## NaTcO(PO4) [Pna2_1]
DFT-r2SCAN results
volume per atom: 12.3 Å³ per atom

## B2O3 [Fmm2]
DFT-HSE06 results
volume per atom: 12.1 Å³ per atom
experiment: B2O3 (P3121): volume = 9.05 Å³/atom (diffraction)

## Eu2NBr [P6_3/mmc]
DFT-r2SCAN results
net spin moment: 3.50 Bohr magnetons per atom

## KF [Pm-3m]
DFT-HSE06 results
calculated smallest valence-to-conduction band separation at the same k-point: 8.62 eV
ρ_calc: 2.88 g/cm3
formation energy with respect to competing phases: 96 meV/atom
experiment: KF (Fm-3m): band gap = 10.8 eV; KF (NaCl type, Fm-3m): density = 2.48 g/cm³ (293 K)

## Cu2PdCl4 [C2/m]
r2SCAN+rVV10 results
E_f: -0.65 eV/atom

## LaAuO2(SeO4) [P-1], gap: HSE06
the Bethe-Salpeter equation (on r2SCAN's bands) results
lowest singlet exciton binding energy from the Bethe–Salpeter equation: 1.691 eV
exciton singlet–triplet splitting: 390.1 meV

## NpMn2Ge2 [I4/mmm]
DFT-PBE results
maximum local moment m_max: 3.60 μ_B
saturation magnetisation μ_0M_s: 0.02 T
absolute spin polarisation at the Fermi level: 66 %
energy change from FM to the most stable non-FM ordering: -82 meV per magnetic atom

## CeB2C [R-3m]
DFT-r2SCAN results
ρ_calc: 6.06 g/cm3
formation energy with respect to competing phases: -37 meV/atom
atomisation energy per atom: 6.59 eV/atom
density of states at the Fermi energy: 0.54 per eV per atom